First-principles data

Y3IrPtAgIn3 (space group P3)
functional: DFT (PBEsol)
density of states within about 0.4 eV of the Fermi energy: 0.557 states/eV per atom

ZrNi4Ga (space group F-43m), Cd substituting for Ga (CdGa), 1/4 substitution
functional: DFT (PBEsol)
density of states within about 0.4 eV of the Fermi energy: 0.798 states/eV per atom

L21 FeCo2Ga, Hf substituting for Ga (HfGa), doped with 12.5% hafnium
functional: DFT (PBEsol)
density of states within about 0.4 eV of the Fermi energy: 0.554 states/eV per atom
DOS spin polarization near E_F: -19.90 %
net spin magnetic moment per cell: 40.52 μ_B
highest spin magnetic moment among all atomic sites: 2.781 μ_B

RuAg2Zn5 (space group C2/m)
functional: vdW-DF-cx
remark: doubtful
density of states within about 0.4 eV of the Fermi energy: 0.369 states/eV per atom

Ti2PdNiSi4 (space group Pm), W substituting for Ti (WTi) (7-fold site), 1/8 substitution
functional: optPBE-vdW
density of states within about 0.4 eV of the Fermi energy: 0.460 states/eV per atom

V3Ag2 (space group I4/mmm)
functional: DFT (PBEsol)
density of states within about 0.4 eV of the Fermi energy: 0.809 states/eV per atom

Ti3PtO (space group I4/mcm)
functional: DFT (PBEsol)
density of states within about 0.4 eV of the Fermi energy: 0.951 states/eV per atom
VRH shear modulus G: 26.77 GPa
Hill Young's modulus E_H: 76.96 GPa
elastic stiffness constant C11: 270.6 GPa
elastic stiffness constant C12: 191.2 GPa
elastic stiffness constant C13: 170.3 GPa

Hf3ZrC4 (space group Pm-3m), neutral Zr vacancy, 32-atom cell
functional: DFT (r2SCAN)
remark: doubtful: the cell's symmetry or starting geometry may have kept it from a lower structure
density of states within about 0.4 eV of the Fermi energy: 0.232 states/eV per atom

ZrTi2TaN4 (space group P2/m), Pb substituting for Zr, 1 in 4
functional: DFT (PBEsol)
density of states within about 0.4 eV of the Fermi energy: 0.406 states/eV per atom

TaS2 (space group R-3m), F substituting for S (site 1 of 2), 1 in 16
functional: mBEEF
density of states within about 0.4 eV of the Fermi energy: 0.459 states/eV per atom

ZrPd2 (space group I4/mmm)
functional: hybrid DFT (HSE06)
density of states within about 0.4 eV of the Fermi energy: 0.431 states/eV per atom

WRh2Al (space group P4/mmm), neutral vacancy on the Rh sublattice (VRh), supercell of 32 atoms
functional: OFR2
density of states within about 0.4 eV of the Fermi energy: 0.428 states/eV per atom

Hf2CrMn3 (space group R-3m)
functional: MS-PBEl
remark: doubtful
density of states within about 0.4 eV of the Fermi energy: 0.737 states/eV per atom
DOS spin polarization near E_F: 6.20 %
highest spin magnetic moment among all atomic sites: 1.762 μ_B

HfZr3Sn2N2 (space group P3m1), Ti substituting for Zr (site 1 of 3), 1 in 12
functional: DFT (r2SCAN)
remark: doubtful
density of states within about 0.4 eV of the Fermi energy: 0.471 states/eV per atom

Mg14InBi (space group P-6m2), neutral interstitial He (He_i), supercell of 48 atoms
functional: DFT (PBEsol)
density of states within about 0.4 eV of the Fermi energy: 0.415 states/eV per atom

CsCo2Se2 (space group I4/mmm)
functional: hybrid DFT (HSE06)
density of states within about 0.4 eV of the Fermi energy: 0.277 states/eV per atom
DOS spin polarization near E_F: -36.17 %
highest spin magnetic moment among all atomic sites: 2.262 μ_B
measured: ordered moment = 0.772 μB (single crystal, for Co, 10 K, single-crystal neutron diffraction)

L12 Ni3Sn, Ti substituting for Sn (TiSn), doped with 12.5% titanium
functional: MGGAC
density of states within about 0.4 eV of the Fermi energy: 0.726 states/eV per atom

SrPdCuGe2 (space group I-4m2), Sn substituting for Ge (SnGe), 1/10 substitution
functional: DFT (r2SCAN)
density of states within about 0.4 eV of the Fermi energy: 0.421 states/eV per atom

Fe3Co2Ni5 (space group P3m1)
functional: MS-B86bl
density of states within about 0.4 eV of the Fermi energy: 0.947 states/eV per atom
DOS spin polarization near E_F: -60.91 %
highest spin magnetic moment among all atomic sites: 2.610 μ_B

ordered Hf0.5Zr0.5TaSe4, neutral vacancy on the Se sublattice (VSe) (next to 1 Ta and 2 Zr) in a sheet, supercell of 36 atoms
functional: hybrid DFT (HSE06)
density of states within about 0.4 eV of the Fermi energy: 0.177 states/eV per atom

rutile-type ruthenium oxide, Se substituting for O (SeO), 1/16 substitution
functional: vdW-DF3-opt1
density of states within about 0.4 eV of the Fermi energy: 0.640 states/eV per atom

TaMn2Ga (space group P4/mmm)
functional: vdW-DF2
density of states within about 0.4 eV of the Fermi energy: 0.720 states/eV per atom
DOS spin polarization near E_F: -44.69 %
highest spin magnetic moment among all atomic sites: 1.311 μ_B

Hf6Zr2CN7 (space group Pmmm), B substituting for N (BN) (site 5 of 5), 1/14 substitution
functional: HISS
density of states within about 0.4 eV of the Fermi energy: 0.195 states/eV per atom

Nb2Mo6CN7 (space group P3m1), P substituting for N (PN) (site 6 of 7), doped with 14.3% phosphorus
functional: hybrid DFT (HSE06)
density of states within about 0.4 eV of the Fermi energy: 0.296 states/eV per atom